K2Mn(SO4)2·2H2O (P-1): theory against experiment

### Volume
| source | value | notes |
|---|---|---|
| AM05 | 12.29 Å³/atom | calculated |
| r2SCAN+U | 11.85 Å³/atom | calculated |
| SCAN | 11.64 Å³/atom | calculated |
| r2SCAN0 | 11.72 Å³/atom | calculated |
| LDA | 10.98 Å³/atom | calculated |
| vdW-DF3-opt2 | 11.69 Å³/atom | calculated |
| vdW-DF2 | 12.46 Å³/atom | calculated |
| PBE+U | 12.66 Å³/atom | calculated |
| PBE | 12.58 Å³/atom | calculated |
| HSE06 | 12.23 Å³/atom | calculated |
| r2SCAN | 11.8 Å³/atom | calculated |
| PBE0 | 12.21 Å³/atom | calculated |
| PBEsol | 11.83 Å³/atom | calculated |
| BEEF-vdW | 12.84 Å³/atom | calculated |
| lab | 11.94 Å³/atom | diffraction |